First-principles data

monoclinic iron thiophosphate (FePS₃) (C2/m) by B3LYP (remark: it relaxed far from the starting structure) → mean atomic volume 35 A^3/atom; vs experimental value: volume 19.57 Å³/atom (diffraction)
half-Heusler TiPtSn (F-43m) by rVV10 → mean atomic volume 21 A^3/atom; vs experimental value: volume 19.48 Å³/atom (diffraction)